DFT-r2SCAN run on Au1 I2 Rb3 (I4/mmm, no. 139) finished: theoretical band gap = 3.34 eV
DFT-PBEsol run on Hf1 Nb1 Ta1 (I4mm, no. 107) finished: lowest optical-branch frequency at the BZ center (negative for an imaginary mode) = 111.6 cm-1, 300 K lattice-scattering resistivity in the basal plane = 34.52 μΩ cm, c-axis resistivity due to electron-phonon scattering at 300 K = 63.09 μΩ cm, dimensionless electron–phonon coupling λel-ph = 1.272, mean free path of electrons at 300 K = 1.872 nm; vs experimental value: Hf1 Nb1 Ta1 (alloy, Im-3m): electron–phonon coupling constant = 0.868 (by McMillan's formula, McMillan formula)
DFT-r2SCAN run on Sr3N2 (C2/m) finished: E_f = -0.63 eV atom⁻¹; vs experimental value: Sr3N2 (phase not stated): formation enthalpy = -394 kJ/mol (298 K)
r2SCAN+D3(BJ) run on CaO (calcium oxide) finished: static dielectric constant = 13.5; vs experimental value: static permittivity = 12 (NaCl type)
DFT-PBEsol run on Au1 In3 Ni4 (P4/mmm, no. 123) (remark: without LO-TO splitting) finished: highest-frequency Γ mode without LO–TO splitting = 215 cm-1
DFT-r2SCAN run on wurtzite beryllium sulfide (P6_3mc, no. 186), biaxial ε∥ = +1.5%, (11-20) plane finished: strain energy = 4.325 meV/atom, ⟨σ∥⟩ (tension positive) = 3.244 GPa
DFT-r2SCAN run on Al1 Ba1 Cd1 (I4/mmm, no. 139) finished: atomic volume = 31.4 Å3/atom
DFT (LDA) run on Be1 Mg3 S4 (P-43m, no. 215) finished: mean electronic dielectric constant ε∞ = 4.530, zero-frequency electronic refractive index (directional average) = 2.128, refractive index difference ne − no = 0.000
DFT-r2SCAN run on SrGe2 (strontium digermanide) (R-3m, no. 166) finished: atomic volume = 26.6 Å3/atom; vs experimental value: SrGe2 (P-3m1): volume = 25.11 Å³/atom (diffraction)
optPBE-vdW run on Pd1 V1 (Pmma, no. 51), +1.5% strain along the [100] axis, no transverse cell relaxation finished: theoretical band gap = 0.00 eV
r2SCAN-L run on As1 B1 Ba1 Ir2 (I4mm, no. 107) finished: E_f = -0.62 eV atom⁻¹
DFT-HSE06 run on Ge1 In4 S3 (I4/mmm, no. 139), uniaxial strain ∥ [100]: +1% finished: mean density of states in a window of roughly ±0.2 eV centred on EF = 0.227 states/eV per atom, strain energy = 0.646 meV/atom, uniaxial stress (tension positive) = 0.871 GPa
DFT-PBEsol run on Al2 Fe1 Ir2 Pd1 Ti2 (P-4m2, no. 115) finished: E_f = -0.83 eV atom⁻¹
SevenNet-0 (machine-learned potential) run on Pt2 Sn1 Zn2 (P-3m1, no. 164) finished: G_VRH = 17.72 GPa, polycrystalline Young's modulus (Hill) = 50.66 GPa, c11 = 145.5 GPa, c12 = 104.4 GPa, c13 = 105.0 GPa, c33 = 151.2 GPa
DFT (LDA) run on Ge2 Sr1 Zn2 (P-3m1, no. 164), same cell size and shape as SrSn2Ge2 finished: mean density of states in a window of roughly ±0.2 eV centred on EF = 0.616 states/eV per atom
DFT-PBEsol run on C1 Ca1 N1 Pt1 (P4/nmm, no. 129) finished: mean density of states in a window of roughly ±0.2 eV centred on EF = 0.203 states/eV per atom